DFT results

According to r²SCAN, Ce2AuSi3 [P-6m2, hexagonal] has a volume of 21.4 A^3/atom.
At the r²SCAN level, FePd5Au2 [I4/mmm, tetragonal] shows a volume of 15.3 A^3/atom.
According to r²SCAN+U, SrLaCrSnO6 [Pc, monoclinic] has a volume of 12.6 A^3/atom.
At the r²SCAN level, Li2PdPb2 [Fddd, orthorhombic] shows a volume of 21.5 A^3/atom.
According to r²SCAN, Ce3Zn11 [Immm] has a volume of 18.5 A^3/atom.
According to r²SCAN, HfTa8Nb2 [C2/m, monoclinic] has a volume of 18.4 A^3/atom.
According to r²SCAN, half-Heusler HfPdSn has a volume of 21.1 A^3/atom. In experiments on it, the volume is 20.83 Å³/atom (diffraction).
At the r²SCAN level, Ti4IrN2 [Cmcm] shows a volume of 12.4 A^3/atom.
At the r²SCAN level, LiCuSbO4 [Imma, orthorhombic] shows a volume of 11.4 A^3/atom.
According to r²SCAN, CaLa9Sn2 [P4/mmm, tetragonal] has a volume of 34.4 A^3/atom.
At the r²SCAN+rVV10 level, YInPo2 [R-3m, rhombohedral] shows a volume of 35.4 A^3/atom.
At the r²SCAN level, Ti2TaPtN [P4/mmm, tetragonal] shows a volume of 14.0 A^3/atom.
According to r²SCAN, Ti4Ta2In3C3 [C2/c] has a volume of 15.2 A^3/atom.
According to r²SCAN, Ta5Nb6Mo [Cmmm] has a volume of 17.8 A^3/atom.
At the r²SCAN level, Rb2PtNp3O12 [R-3m, rhombohedral] shows a volume of 17.3 A^3/atom.
According to r²SCAN, PbCu3V2O8Cl2 [Ibam, orthorhombic] has a volume of 14.4 A^3/atom. Measurements on it find a volume of 14.53 Å³/atom (diffraction).
At the r²SCAN level, Cs2TlPb2F7 [C2/m, monoclinic] shows a volume of 22.9 A^3/atom.
According to r²SCAN, AgCuF6 [R-3, rhombohedral] has a volume of 12.5 A^3/atom.
According to r²SCAN, Ta2W2Ru [I4/mmm] has a volume of 16.2 A^3/atom.
At the r²SCAN+U level, MgMnGe2O6 [P21/c, monoclinic] shows a volume of 11.8 A^3/atom.
At the r²SCAN level, Na6O(AsO4)I [F-43m, cubic] shows a volume of 17.1 A^3/atom.
At the r²SCAN level, LaAu9Zn3 [C2/m, monoclinic] shows a volume of 18.2 A^3/atom.
At the r²SCAN level, Li4CuTaO6 [C2, monoclinic] shows a volume of 9.0 A^3/atom.
At the r²SCAN level, ScMg2Pd [F-43m] shows a volume of 18.8 A^3/atom.